Simulation summary

Formula  Symmetry  Case  Method  Remark  Result  experimental value
CdZnSSe  P3m1  -1% biaxial strain in the (0001) plane  PBEsol+U  -  computed band gap 0.6 eV  Cd0.5Zn0.5S0.5Se0.5 (wurtzite, P63mc): band gap 2.45 eV (film, 300 K, optical transmission)
NbPC  R-3m  -  r2SCAN  -  density of states within about 0.2 eV of the Fermi level 0.437 states/eV per atom  -
CsCl-type AuLi  Pm-3m  on the lattice of AuZn  PBEsol  -  mean distance to the nearest neighbour 2.714 Å; mean distance from the Li site to its 8 nearest neighbours 2.714 Å  -
rock-salt TiC  -  +1% uniaxial strain along [001]  PBE  without LO-TO splitting  highest zone-center phonon frequency 518 cm⁻¹  -
RuTa2NbO8  Cmmm  -  LDA  -  volume 11 Å³ per atom  -
CuInF2Cl2  P4mm  -  PBE+D2  -  density of states within about 0.2 eV of the Fermi level 0.230 states/eV per atom  -
In3Ga3AlSb7  R3m  -3% uniaxial strain along [0001]  CHGNet 0.3.0 (machine-learned potential)  -  volume 33 Å³ per atom  -
CdZn4O5  Imm2  -  PBEsol  -  density 5.981 g/cm³; mean distance to the nearest neighbour 1.992 Å; lattice constant a 3.275 Å; lattice constant b 16.57 Å; lattice constant c 4.646 Å; mean distance from the Cd site to its 4 nearest neighbours 2.186 Å  -
VPO5  C2/c  -  PBEsol  -  mean electron effective mass 0.92 electron masses  -
ZnGeN2  R-3m  -  PET-OMAD-S+D3(BJ) (machine-learned potential)  without LO-TO splitting  highest zone-center phonon frequency 636 cm⁻¹  ZnGeN2 (Pna21): highest zone-centre phonon 785.9 cm⁻¹ (single crystal, polarized micro-Raman)
Li2HfMoO6  C2  -2.4% biaxial strain in the (010) plane  PBE  -  lattice constant a 4.976 Å; lattice constant b 9.898 Å; lattice constant c 5.004 Å; density 5.273 g/cm³; mean distance to the nearest neighbour 1.939 Å; shortest distance from Hf to its first shell of neighbours 2.020 Å  -
ScInN2  Pna21  -  PBE  -  density 5.125 g/cm³; mean distance to the nearest neighbour 2.125 Å; lattice constant a 6.161 Å; lattice constant b 7.097 Å; lattice constant c 5.566 Å; mean distance from the In site to its 4 nearest neighbours 2.187 Å  -
ScInAlN3  Imm2  -  PBE  -  volume 11 Å³ per atom  -
ζ-Nb4C3  -  -1% uniaxial strain along [11-20]  PBEsol  doubtful: the cells may differ in a second way, such as a distortion that only some of them made, so their differences needn't come from the stated change  lattice constant c 30.47 Å; density 7.949 g/cm³; mean distance to the nearest neighbour 2.173 Å; shortest distance from Nb to its first shell of neighbours 2.141 Å; longest distance from Nb to its first shell of neighbours 2.237 Å; mean transverse strain 0.290 %  unstrained Nb4C3 (laitakarite type, R-3m): a = 3.14, c = 30.1 Å
ScTaO4  P-4m2  at 7.5 GPa  LAK  doubtful  mean electron effective mass 0.71 electron masses  -
Ge2Sb2S5  Cm  -2% biaxial strain in the (001) plane  r2SCAN  -  computed band gap 0.3 eV  -
TiHfCO  R3m  -  SevenNet-l3i5 (machine-learned potential)  -  formation energy -1.8 eV per atom  -
4H-Ge  -  +1.5% biaxial strain in the (10-10) plane  Tersoff (force field)  -  volume 23 Å³ per atom  unstrained Ge (Fd-3m): volume 22.64 Å³/atom (298 K, diffraction)
Ba2ZnS3  Pnma  -1% biaxial strain in the (001) plane  HSE06@PBE  -  computed smallest direct gap 3.013 eV  unstrained Ba2ZnS3 (Pnma): band gap 3.18 eV (powder, optical absorption spectrum)
EuHg2P4  Fddd  -  PBE+U  -  net magnetic moment 1.0 μB per atom  -
Hg2ZnS2Se  P3m1  -2% uniaxial strain along [1-100]  PBE  -  energy relative to the unstrained cell 1.379 meV/atom; uniaxial stress, positive in tension -0.884 GPa  -
GeSi4C5  R3m  -  r2SCAN  -  computed band gap 1.5 eV  -
Hf4S7Se  R3m  -  HSEsol  -  computed band gap 1.2 eV  -
HfTa2NbC4  P2/m  -  MS2  -  density of states within about 0.2 eV of the Fermi level 0.310 states/eV per atom  -